Calculated properties

At the vdW-DF-C09 level, Sn2TeSe6 [C2/m, monoclinic] shows a volume of 26.6 Å³/atom.
At the r2SCAN level, BaSn2Ge [I-42m, tetragonal] shows a volume of 29.6 Å³/atom.
At the PBEsol level, SrZn2Al5 [Immm, orthorhombic] shows a volume of 18.9 Å³/atom.
At the PET-MAD-S 1.6 (machine-learned potential) level, PdAu4Ag4 [I4/mmm, tetragonal] shows a volume of 17.3 Å³/atom.
At the PBEsol level, PdCu [R-3m, rhombohedral] shows a volume of 13.1 Å³/atom. Experiment gives PdCu (Pm-3m) a volume of 13.34 Å³/atom (diffraction).
At the PET-OMat-S (machine-learned potential) level, CaPb4Te2Se3 [Cm, monoclinic] shows a volume of 31.6 Å³/atom.
At the MACE-MPA-0 (machine-learned potential) level, Nb4CuGaC2 [P-6m2, hexagonal] shows a volume of 14.6 Å³/atom.
According to HISS, Ca2Pb3As3O12Cl [P6_3/m, hexagonal] has a volume of 15.3 Å³/atom. Experimentally, it has a volume of 15.23 Å³/atom (diffraction).
According to HSE06+D3, Sn2SSe3 [Cm, monoclinic] has a volume of 25.9 Å³/atom.
At the MACE-MPA-0 (machine-learned potential) level, SnBi2As [C2/m, monoclinic] (remark: doubtful: it relaxed to a cell whose proportions differ from the given one's by over 8%) shows a volume of 29.5 Å³/atom.
According to PET-MAD-S 1.6 (machine-learned potential), NbAlF5 [C2/m, monoclinic] has a volume of 12.9 Å³/atom.
According to PBEsol, BiGaSe3 [P2_1/m, monoclinic] has a volume of 30.0 Å³/atom.
At the PET-MAD-S 1.6 (machine-learned potential) level, LaPd2Ga [P6_3/mmc, hexagonal] shows a volume of 20.5 Å³/atom.
At the PET-MAD-S 1.6 (machine-learned potential) level, KSn2Se4 [Cm] shows a volume of 33.4 Å³/atom.
According to HSE06, HgZn2Se3 [Cc, monoclinic] has a volume of 25.1 Å³/atom.
At the r2SCAN level, PdPtNi2SiGe [P2_1/m, monoclinic] shows a volume of 13.1 Å³/atom.
At the MACE-MPA-0 (machine-learned potential) level, Zn7S3Te4 [Imm2, orthorhombic] shows a volume of 25.5 Å³/atom.
At the r2SCAN level, La2SnSe5 [Pbam, orthorhombic] shows a volume of 25.9 Å³/atom.
According to rVV10, ScPS4 [P-1, triclinic] has a volume of 22.2 Å³/atom.
According to MEAM (force field), Mn4FeNi5 [P2/m] has a volume of 11.7 Å³/atom.
According to PET-OMat-S+D3(BJ) (machine-learned potential), Ti4Au4AlTl3 [P-43m, cubic] has a volume of 20.3 Å³/atom.
According to PBEsol, MnCu3Al4 [P4/mmm, tetragonal] has a volume of 12.7 Å³/atom.
At the EAM (force field) level, MoWPt4 [Pmmn] shows a volume of 15.7 Å³/atom.
According to MACE-MPA-0 (machine-learned potential), Y4Au3Zn [P4/mmm] has a volume of 23.4 Å³/atom.
At the r2SCAN level, Ta5WMo4 [P4/mmm, tetragonal] shows a volume of 16.7 Å³/atom.
At the SevenNet-0 (machine-learned potential) level, ZrFe2Zn20 [Fd-3m, cubic] shows a volume of 14.7 Å³/atom.
At the r2SCAN+D3(BJ) level, ZrSnS2Te2 [Pm, monoclinic] shows a volume of 28.1 Å³/atom.
According to PBEsol, Ge3SnSiC3 [Cm, monoclinic] has a volume of 14.8 Å³/atom.
At the HSE06 level, CaLaPtSi [Pm, monoclinic] shows a volume of 25.2 Å³/atom.
According to PBEsol, ScIn2CrO6 [R3] has a volume of 11.5 Å³/atom.
According to PBEsol, Nb2WSi6 [C222, orthorhombic] has a volume of 14.0 Å³/atom.
According to HSE06, NaHF2 [Pnnm, orthorhombic] has a volume of 11.3 Å³/atom. In experiments on NaHF2 (R-3m), the volume is 11.98 Å³/atom (diffraction).